{"formula": "InSbSeTe2", "sg": "R3m, no. 160", "xc": "r²SCAN+D3(BJ)", "average volume per atom [A^3/atom]": 30.1}
{"formula": "GaFeRuCr", "sg": "F-43m, no. 216", "xc": "WC", "average volume per atom [A^3/atom]": 12.2}
{"formula": "Pt2Nb3", "sg": "P63/mmc, no. 194", "xc": "HISS", "average volume per atom [A^3/atom]": 19.0}
{"formula": "gray arsenic", "sg": "R-3m, no. 166", "case": "uniaxial strain ε = +2% along [1-100]", "xc": "DFT (LDA)", "average volume per atom [A^3/atom]": 20.6, "experiment": "unstrained As (R-3m): volume = 21.52 Å³/atom (299 K, diffraction)"}
{"formula": "MnZrO4", "sg": "P21/c, no. 14", "case": "at 3 GPa", "xc": "DFT-r2SCAN", "average volume per atom [A^3/atom]": 10.8}
{"formula": "Cu4PtNb", "sg": "F-43m, no. 216", "xc": "DFT-PBEsol", "average volume per atom [A^3/atom]": 12.8}
{"formula": "ordered BaCaZn0.5Cd0.5", "sg": "Amm2, no. 38", "xc": "PET-OMat-S (machine-learned potential)", "average volume per atom [A^3/atom]": 40.8}
{"formula": "HgZnSn2Sb4", "sg": "Ama2", "xc": "DFT-PBEsol", "average volume per atom [A^3/atom]": 32.8}
{"formula": "C18H14O2S2", "sg": "P-1, no. 2", "xc": "rVV10", "average volume per atom [A^3/atom]": 10.2, "experiment": "volume = 10.94 Å³/atom (293 K, diffraction)"}
{"formula": "stillwellite-type strontium borophosphate", "sg": "P3221, no. 154", "xc": "DFT-PBEsol", "average volume per atom [A^3/atom]": 11.6, "experiment": "volume = 11.75 Å³/atom (diffraction)"}
{"formula": "Cu2PtMn", "sg": "P4/mmm, no. 123", "case": "at 2.5 GPa", "xc": "DFT-HSE06", "average volume per atom [A^3/atom]": 13.5}
{"formula": "C10H10Fe", "sg": "P21/c, no. 14", "case": "at 2 GPa", "xc": "r²SCAN+D3(BJ)", "average volume per atom [A^3/atom]": 7.9}
{"formula": "Freon 13", "sg": "Cmc21, no. 36", "case": "at 4 GPa", "xc": "MACE-MPA-0+D3(BJ) (machine-learned potential)", "average volume per atom [A^3/atom]": 13.3}
{"formula": "ε-Ti2N", "sg": "P42/mnm", "case": "-1.5% uniaxial strain along [001]", "xc": "DFT-PBEsol", "average volume per atom [A^3/atom]": 11.9, "experiment": "unstrained Ti2N (P42/mnm): volume = 12.37 Å³/atom (diffraction)"}
{"formula": "MgSrSi4", "sg": "P6/mmm, no. 191", "xc": "PET-OMat-S (machine-learned potential)", "average volume per atom [A^3/atom]": 19.8}
{"formula": "ReRbCsO4", "sg": "I-4, no. 82", "xc": "DFT-PBEsol", "average volume per atom [A^3/atom]": 28.7}
{"formula": "InLaCa2Si", "sg": "I4mm, no. 107", "case": "(001) biaxial strain, ε = -1%", "xc": "DFT-r2SCAN", "average volume per atom [A^3/atom]": 29.3}
{"formula": "WSrBa2S6", "sg": "C2/m, no. 12", "xc": "DFT-HSE06", "average volume per atom [A^3/atom]": 26.6}
{"formula": "Mn6CrTi5", "sg": "Immm, no. 71", "case": "uniaxial strain ε = +1.5% along [010]", "xc": "DFT-PBEsol", "average volume per atom [A^3/atom]": 12.4}
{"formula": "Al3Co3MoTa", "sg": "Pmm2, no. 25", "xc": "DFT-PBEsol", "average volume per atom [A^3/atom]": 13.2}
{"formula": "ThSi2-type YSi2", "sg": "I41/amd", "xc": "DFT-PBEsol", "average volume per atom [A^3/atom]": 18.7, "experiment": "YSi2 (P6/mmm): volume = 17.53 Å³/atom (diffraction)"}
{"formula": "SnH3Br", "sg": "Cmc21, no. 36", "xc": "DFT (LDA)", "average volume per atom [A^3/atom]": 17.0}
{"formula": "RhLiSi2", "sg": "P21/m, no. 11", "xc": "DFT-HSE06", "average volume per atom [A^3/atom]": 14.1}
{"formula": "Sn3Bi4", "sg": "P-43m", "case": "at 2 GPa", "xc": "SevenNet-0 (machine-learned potential)", "average volume per atom [A^3/atom]": 36.8}
{"formula": "Ga2SrP2", "sg": "P63/mmc, no. 194", "xc": "DFT-r2SCAN", "average volume per atom [A^3/atom]": 22.4}
{"formula": "Rh3Zr2Y2", "sg": "R-3m, no. 166", "case": "(0001) biaxial strain, ε = +0.5%", "xc": "DFT-PBEsol", "average volume per atom [A^3/atom]": 20.7}
{"formula": "W5NbTa2", "sg": "Cmmm, no. 65", "xc": "r²SCAN+SOC", "average volume per atom [A^3/atom]": 16.5}
{"formula": "MgCd6S7", "sg": "R3m", "case": "+0.75% biaxial strain in the (0001) plane", "xc": "DFT-PBEsol", "average volume per atom [A^3/atom]": 24.7}
{"formula": "Zn3CaSe3Te", "sg": "R3m, no. 160", "xc": "DFT-PBEsol", "average volume per atom [A^3/atom]": 26.5}
{"formula": "Rb3TaSeTe3", "sg": "R3m", "xc": "optB88-vdW", "average volume per atom [A^3/atom]": 40.7}
{"formula": "VAg2", "sg": "Immm", "xc": "BEEF-vdW", "remark": "not the ground state; doubtful", "average volume per atom [A^3/atom]": 16.6}
{"formula": "copper(I) ferrite", "sg": "P63/mmc, no. 194", "case": "spin-parallel state", "xc": "DFT-r2SCAN", "remark": "doubtful: it relaxed to a cell whose proportions differ from the given one's by over 8%", "average volume per atom [A^3/atom]": 11.4, "experiment": "CuFeO2 (R-3m): volume = 11.41 Å³/atom (diffraction)"}